Compound, Space group, System, Functional, Remark, Result, measured
RuCo2Ni3Si3, #38, -, SevenNet-l3i5 (machine-learned potential), doubtful: it relaxed to a cell whose proportions differ from the given one's by over 8%, atomic volume 11.6 Å³/atom, -
RhCo2, #187, "uniaxially strained by +2% along [0001], zero transverse strain", GGA-PBE, -, DOS near EF (about ±0.4 eV) 1.131 states/eV per atom; spin polarization near the Fermi level -34.98 %; maximum local spin moment 1.954 Bohr magnetons; uniaxial normal stress (compression negative) 7.362 GPa, -
ordered AlP0.75As0.25, #38, "(001) biaxial strain, ε = +2%", WC, -, conduction-band effective mass 0.34 m_0, -
RhCo, #187, "(0001) biaxial strain, ε = +2%", GGA-PBEsol, -, magnetic moment 1.27 μ_B/atom, -
Pb2TiSnO6, #38, -, MACE-MPA-0 (machine-learned potential), -, lowest optical-branch frequency at the BZ center (negative for an imaginary mode) -70.17 cm^-1, -
ZnS, #156, -, GGA-PBE, -, a-axis lattice constant 3.850 Å; c-axis lattice parameter 31.46 Å; crystal density 4.008 g/cm3; avg. NN distance rNN 2.358 Å; minimum distance from Zn to its nearest neighbors 2.357 Å; distance from Zn to its farthest first-shell neighbor 2.362 Å, "ZnS (α (hexagonal), P63mc): density 4.09 g/cm³ (theoretical density)"
MgGeZnO3, #156, -, GGA-PBEsol, -, ΔHf -1.59 eV/atom, -
ordered Sc0.5In0.5N, #166, -1.5% [0001] uniaxial strain, GGA-PBEsol, -, ε(0) 41.3, -
MgNi2Sn, #225, -, GGA-PBEsol, -, DOS near EF (about ±0.2 eV) 0.518 states/eV per atom; average Fermi velocity 6.355 10⁵ m/s, -
SnGeSi2O8, #143, pressurized to 4 GPa, GGA-PBE, -, atomic volume 17.1 Å³/atom, -
FeCoNi2, Pmm2, -2% biaxial strain in the (001) plane, GGA-PBEsol, -, DOS near EF (about ±0.2 eV) 0.723 states/eV per atom; spin polarization near the Fermi level -57.09 %; maximum local spin moment 2.741 Bohr magnetons; E(ε) − E(0) 9.230 meV/atom; average in-plane stress (tensile positive) -6.633 GPa, -
C15 KBi2, -, -, LAK, -, ΔHf -0.26 eV/atom, -
LiCu4BiO4, #5, -, MACE-MPA-0 (machine-learned potential), -, lowest optical-branch frequency at the BZ center (negative for an imaginary mode) 59.50 cm^-1, -
zinc-blende GaSb, -, -, GGA-PBE, -, a-axis lattice constant 6.215 Å; crystal density 5.298 g/cm3; avg. NN distance rNN 2.691 Å; minimum pair distance r_min around Ga sites 2.691 Å, "a = 6.094 Å (cubic, 298 K), density 5.619 g/cm³ (single crystal, 293 K)"
MoSiC2, #186, "(10-10) biaxial strain, ε = +1%", PET-OMat-S (machine-learned potential), -, atomic volume 11.8 Å³/atom, -
Hf2TiSiO8, #119, applied [110]–[001] shear of +2.4%, GGA-PBEsol, without LO-TO splitting, highest Γ-point phonon frequency 963 cm^-1, -
TaMoSe2S2, -, 2D sheet, DFT-LDA, doubtful, work function Φ 5.87 eV, -
cuprite Cu2O, -, "(001) biaxial strain, ε = +3%", GW (G₀W₀@LDA), -, theoretical band-gap energy 1.17 eV, unstrained Cu2O (Pn-3m): band gap 2.17 eV (0 K)
EuSiSb2, P3m1, -, GGA-PBEsol, -, magnetic moment 1.95 μ_B/atom, -
NiFe, #99, -, MACE-MPA-0 (machine-learned potential), -, ΔHf -0.03 eV/atom, -
Al4TeSeS2, P3m1, -, SevenNet-l3i5+D3(BJ) (machine-learned potential), -, lowest optical-branch frequency at the BZ center (negative for an imaginary mode) 20.79 cm^-1, -
high tridymite (SiO2), -, -2.4% [11-20] uniaxial strain, Vashishta (force field), -, atomic volume 16.9 Å³/atom, unstrained SiO2 (P63/mmc): volume 15.23 Å³/atom (diffraction)
GeSi7, P-43m, -, GGA-PBEsol, -, ΔHf 0.01 eV/atom, -
Ga4SbAs3, P-43m, -1.5% uniaxial strain along [110], GGA-PBEsol, -, atomic volume 23.9 Å³/atom, -